Simulation summary

- AlBaGeH [P3m1, #156]: DFT (PBEsol) (remark: without LO-TO splitting) highest phonon wavenumber at q = 0 (without LO–TO splitting) 1248 cm^-1 [observed: highest zone-centre phonon 1250 cm⁻¹ (powder, infrared and inelastic neutron scattering)]
- alpha-KHF2 [I4/mcm, #140], P = 16 GPa: DFT (PBEsol) computed band gap 8.4 eV
- AlLaGe [I41md, #109], +2.4% biaxial strain parallel to (001): DFT (PBEsol) (remark: doubtful) ρ(300 K) 53 μΩ-cm [observed: unstrained AlLaGe (body-centred tetragonal, LaPtSi type, I41md): resistivity 68 μΩ cm (single crystal, 300 K)]
- B2 AlRh [Pm-3m, #221]: DFT (PBE) E_f -1.1 eV atom⁻¹ [observed: formation enthalpy -212.7 kJ/mol (powder, direct synthesis calorimetry)]
- perovskite TaKO3, ε_[001] = -1.5%, uniaxial: PET-OMAD-S (machine-learned potential) V/N 13 Å^3/atom [observed: unstrained TaKO3 (Pm-3m): volume 12.69 Å³/atom (298 K, diffraction)]
- Pd3Pb [Pm-3m]: DFT (PBEsol) E_f -0.3 eV atom⁻¹ [observed: formation enthalpy -118.4 kJ/mol (high-temperature direct synthesis calorimetry)]
- Zr2TaC2N [P3m1, #156]: DFT (r2SCAN) E_f -1.2 eV atom⁻¹
- ordered AlSe0.5S0.5 [R3m, #160]: rev-vdW-DF2 computed Eg^dir 2.283 eV
- AlSrGe [P-6m2, #187]: DFT (PBEsol) E_f -0.5 eV atom⁻¹
- cubic Laves phase Ir2Sr: DFT (PBE) electronic density of states near the Fermi level (within about 0.2 eV) 1.095 states/eV per atom
- VZrN2 [R-3m, #166]: DFT (PBEsol) V/N 10 Å^3/atom
- 3C-SiC, ε_[110] = +1%, uniaxial: WC hole eff. mass (directional harmonic avg.) 0.493 mₑ [observed: unstrained SiC (3C, F-43m): hole mass 0.45 m_e]
- SnHfS4 [I-4, #82]: PET-OMAD-S (machine-learned potential) V/N 28 Å^3/atom
- Be [P63/mmc, #194], P = 2.5 GPa: DFT (LDA) electronic density of states near the Fermi level (within about 0.2 eV) 0.059 states/eV per atom, polarization-averaged intraband plasma energy 5.667 eV, basal-plane Drude plasma energy ħω_p 6.068 eV, unscreened plasma frequency along c 4.763 eV, orientation-averaged ρλ product 19.28 10⁻¹⁶ Ω m², in-plane ρλ product 17.18 10⁻¹⁶ Ω m²
- NaNCO [R3m]: SCAN E_f -1.1 eV atom⁻¹ [observed: formation enthalpy -405 kJ/mol (298.15 K, critically evaluated thermochemical data)]
- ordered Sn0.25Si0.75 [R3m, #160]: DFT (PBEsol) GH 44.34 GPa, VRH-averaged elastic modulus E 110.8 GPa, C11 134.9 GPa, C12 45.31 GPa, C13 36.96 GPa, C33 155.4 GPa
- A15 V3Si: DFT (PBEsol) theoretical density 5.978 g cm⁻³, average nearest-neighbor distance 2.393 Å, lattice parameter a 4.649 Å, mean distance between the silicon site and the 12 closest atoms 2.599 Å [observed: density 5.7 g/cm³ (A15), a = 4.72 Å (A15, with 1.3% Fe, Mn)]
- NbMo2CN2 [I4mm, #107]: DFT (r2SCAN) electronic density of states near the Fermi level (within about 0.2 eV) 0.527 states/eV per atom, polarization-averaged intraband plasma energy 5.052 eV, basal-plane Drude plasma energy ħω_p 6.013 eV, unscreened plasma frequency along c 2.061 eV, orientation-averaged ρλ product 9.065 10⁻¹⁶ Ω m², in-plane ρλ product 6.432 10⁻¹⁶ Ω m²
- C15 LaPt2 [Fd-3m]: DFT (r2SCAN) E_f -1.2 eV atom⁻¹
- zinc-blende CdS [F-43m, #216]: DFT (PBEsol) V/N 25 Å^3/atom [observed: volume 24.81 Å³/atom (diffraction)]
- ordered In0.5Sc0.5N [R3m, #160]: PET-OMAD-S (machine-learned potential) compression modulus 136 GPa
- gamma AlTi: PET-OMAD-S (machine-learned potential) wavenumber of the lowest-lying optical phonon at the Brillouin zone centre (negative if imaginary) 267.6 cm^-1
- AlB2As3 [I-4m2, #119]: PET-MAD-S 1.6 (machine-learned potential) V/N 17 Å^3/atom
- PbNa [P4/mmm, #123]: DFT (PBEsol) compression modulus 27 GPa